TcBe3 [P63/mmc, hexagonal] by PBE -> cell volume per atom 10 A^3/atom
MnPTe3 [R-3] by r2SCAN+rVV10 -> cell volume per atom 29 A^3/atom
Hg3O2Cl2 [I213] by r2SCAN+rVV10 -> cell volume per atom 23 A^3/atom [expt.: Hg3O2Cl2 (P21/c): volume = 19.60 Å³/atom (diffraction)]
Ba3Sn2O6(OH)2 [P1, triclinic] by r2SCAN+rVV10 -> cell volume per atom 14 A^3/atom
Ba2AuTl [Cmcm] by r²SCAN -> cell volume per atom 34 A^3/atom
Ca2Cr2Si2C [I4/mmm, tetragonal] by r2SCAN+rVV10 -> cell volume per atom 17 A^3/atom
LiYSe2 [R-3m, rhombohedral] by HSEsol -> cell volume per atom 22 A^3/atom
N3S4Cl [P21/m, monoclinic] by r2SCAN+D4 -> cell volume per atom 22 A^3/atom